Calculated properties

According to rVV10, rhombohedral La₂GeI₂ (R3̄m, #166) has a V/N of 37.9 Å3/atom. Measurements on it find a volume of 37.51 Å³/atom (diffraction).
According to HSEsol, a neutral rhodium antisite on the yttrium site (next to 3 Mg, 12 Rh and 1 Y) in monoclinic MgY₃Rh₈ (Cm, #8) (36 atoms per supercell) has an electronic density of states near the Fermi level (within about 0.4 eV) of 0.567 states/eV per atom.
At the PBEsol+DMFT level, tin at the gallium position (14-fold site) in tetragonal CrCo₄Ga₃ (P4/mmm, #123) (8.33% Sn doping) shows a highest long-lived on-site d-electron moment in the paramagnetic (PM) phase of 2.074 μ_B and a largest equal-time local magnetic moment of any d shell of 2.766 μ_B.
At the vdW-DF level, 6H-perovskite Ba₃LaRu₂O₉ shows a highest spin magnetic moment among all atomic sites of 0.943 μ_B. In experiments on Ba3LaRu2O9 (P63/mmc), the ordered moment is 1.4 μB (6-layer polytype, for Ru, 1.6 K, neutron powder diffraction).
According to r²SCAN, tetragonal La₂RhCo₃As₄ (P4̄m2, #115) has a ΔE_f of -0.84 eV per atom.
At the r2SCAN+SOC level, tetragonal TaPd(110) surface (P4/nmm, #129) (7.0 Å thin film) shows a workfunction of 4.54 eV.
According to PBEsol+DMFT, triclinic Y₆Mn₂Al₂PS₁₃ (P1, #1) (remark: not the ground state) has a highest long-lived on-site d-electron moment in the paramagnetic (PM) phase of 4.495 μ_B and a largest equal-time local magnetic moment of any d shell of 4.554 μ_B.
According to GGA-PBEsol, tetragonal ordered In₀.₅Al₀.₅S(100) surface (I4/mcm, #140) (11.7 Å thin film) has a workfunction of 5.17 eV.
At the MS-PBEl level, W substituting for Ru in RuB (P-6m2) (1 in 18) (remark: doubtful: it includes the strain energy of another functional's geometry) shows a substitution energy of 1.12 eV.
At the MACE-MPA-0 (machine-learned potential) level, tetragonal Ca₂CuO₂Cl₂(100) surface (I4/mmm, #139) (7.6 Å thin film) shows a γ_surf of 0.61 J/m2.
At the HSE level, platinum at the magnesium position (site 2 of 2) in trigonal Mg₂SiO₄ (P3̄m1, #164) (25% Pt doping) shows a computed largest energy gap near the Fermi level of 2.758 eV, a computed energy gap between occupied and unoccupied states of 2.758 eV, a cell spin magnetic moment of 2 μ_B and a highest spin magnetic moment among all atomic sites of 1.353 μ_B. Experimentally, undoped Mg2SiO4 (forsterite, olivine, Pnma) has a band gap of 8.8 eV (approximate).
According to r²SCAN, rhodium at the tantalum position in rock-salt TaC (Fm3̄m, #225) (1 of 16 replaced) has an electronic density of states near the Fermi level (within about 0.4 eV) of 0.340 states/eV per atom.